Calculated properties

## K₂BaSnI₆ in R3
r²SCAN results
εs: 10.1

## CSe2 in Pa-3
rVV10 results
lowest optical phonon frequency at Γ (imaginary shown as negative): 25.75 cm^-1

## HfVO₄ in I4₁md
GGA-PBEsol results
net magnetic moment μ: 0.17 μB per atom

## K3Ag3BiP in R3m
SevenNet-0 (machine-learned potential) results
shear sound speed (polycrystalline): 1.157 km/s
Debye characteristic temperature from elastic data: 122.8 K

## Mg2Zn3S4Te in R3m, +1.5% biaxial strain in the (0001) plane
r²SCAN results
calculated minimum direct band gap: 0.789 eV

## ZnLaPt in P4/nmm
r²SCAN results
formation enthalpy: -0.91 eV/atom

## NaBaHgAs in F-43m
GGA-PBEsol results
remark: doubtful
hole effective mass (harmonic mean over directions): 1.213 m_e

## CuC₂N₂Se₂ in P1̄, at the lattice parameters of CuC₂N₂S₂
r²SCAN+D3(BJ) results
lowest optical phonon frequency at Γ (imaginary shown as negative): 52.80 cm^-1

## Mg3Hf3Ni5Pd in Cmm2
optB88-vdW results
DOS within ~0.4 eV of EF: 0.612 states/eV per atom

## Li₂AgSn in F4̄3m
r²SCAN results
average volume per atom: 17.5 A^3/atom
experiment: volume 17.58 Å³/atom (diffraction)

## CuY₂S₃ in P3̄m1
TM results
DOS within ~0.2 eV of EF: 0.249 states/eV per atom

## Ga₃AlP₂Sb₂ in P3m1
SevenNet-0 (machine-learned potential) results
formation enthalpy: -0.28 eV/atom

## RbBeSb in P6̄m2
AM05 results
Debye characteristic temperature from elastic data: 249.2 K

## Pt₂NiGe in Fmmm
WC results
remark: doubtful: the average over energy may be far from the value at the Fermi level itself, and can even change the other way
DOS within ~0.2 eV of EF: 0.386 states/eV per atom

## BN in F-43m, +2% uniaxial strain along [001], other dimensions held
MGGAC results
calculated minimum direct band gap: 10.12 eV
experiment: BN (hexagonal (h-BN), P63/mmc): smallest direct gap 6.4 eV (film, 300 K, photocurrent spectroscopy)

## HgZn₂Te₃ in C2
Stillinger-Weber (force field) results
remark: doubtful; without LO-TO splitting
top zone-centre optical mode: 235 cm^-1